Computed values

Crystal & Space group & Case & measured & Method & Remark & Volume [Å³ per atom] \\
\hline
WRu$_6$Ti$_5$ & Cmmm, no. 65 & - & - & r2SCAN+SOC & - & 14.5 \\
TiCr$_5$Ga$_2$ & P-4m2, no. 115 & +3% uniaxial strain along [100] & - & PET-OMat-S (machine-learned potential) & - & 13.0 \\
TiCo$_4$Pt & F-43m, no. 216 & -0.5% biaxial strain in the (111) plane & - & SevenNet-l3i5 (machine-learned potential) & - & 12.3 \\
Mn3Ge & P63/mmc & at 12 GPa & - & DFT (r2SCAN) & doubtful & 11.4 \\
L12 titanium trialuminide & Pm-3m, no. 221 & - & - & rSCAN & - & 15.5 \\
PdGa$_5$ & I4/mcm, no. 140 & - & volume 17.33 Å³/atom (diffraction) & PET-OMAD-S (machine-learned potential) & - & 16.9 \\
chrome carbide (Cr$_3$C$_2$) & Cmcm, no. 63 & +3% biaxial strain in the (001) plane & unstrained Cr3C2 (Pnma): volume 8.98 Å³/atom (diffraction) & PET-MAD-S 1.6 (machine-learned potential) & - & 9.2 \\
RbCaSbCl$_6$ & P312, no. 149 & - & - & hybrid DFT (HSE06) & - & 34.7 \\